First-principles data

## KSb$_2$ in C2/m
r2SCAN+rVV10 results
formation energy: -0.38 eV/atom

## LiCu$_2$TaTe$_4$ in P$\bar{4}$2m
HSE06 results
calculated least direct gap: 2.12 eV

## CaNiBi in F$\bar{4}$3m
r²SCAN results
volume: 23.2 Å³/atom

## CsCdSb in P213
PBE results
calculated band gap: 0.54 eV

## Zr2RuCu in Fm-3m
r²SCAN results
magnetic moment: 0.00 μB/atom

## LiAlSnF$_6$ in R3m
r²SCAN results
volume: 12.8 Å³/atom

## hexagonal lithium antimonide in P6$_3$/mmc
HSE06 results
volume: 19.5 Å³/atom
experiment: volume 19.88 Å³/atom (diffraction)

## GeMoN$_2$S in P3m1
r²SCAN results
volume: 13.8 Å³/atom

## BaPb$_2$I$_6$ in P$\bar{6}$2m
r2SCAN+rVV10 results
formation energy: -1.10 eV/atom

## HfNCl in R-3m
HSE06 results
calculated band gap: 3.22 eV
experiment: band gap 3.5 eV (β, indirect, approximate)

## K$_2$AgP in Cmcm
r2SCAN+rVV10 results
magnetic moment: 0.00 μB/atom

## Zn$_6$Bi in P$\bar{3}$
r²SCAN results
volume: 18.8 Å³/atom

## KNa$_5$H$_5$F in C2/m
HSE06 results
calculated least direct gap: 5.02 eV

## β-HfNBr in R-3m
r2SCAN, of the electrons alone, at long wavelengths results
birefringence: 0.273
refractive index: 2.303

## Sc$_2$IrAu in Fm$\bar{3}$m
isotropic Eliashberg theory in PBEsol results
superconducting temperature by isotropic Eliashberg theory: 0.2 K

## tungsten dichloride dioxide (WO$_2$Cl$_2$) in Cc
an independent-particle absorption spectrum (r2SCAN+D4, shifted to HSE06's gap) results
photon energy at which absorption reaches 1 per μm: 3.54 eV
electronic permittivity by independent particles: 4.50
Abbe number: 11.2
spread of the onset of absorption between polarisations: 0.21 eV
absorption coefficient at 350 nm: 1.03 per μm
calculated height of the onset of absorption above the band gap: 0.29 eV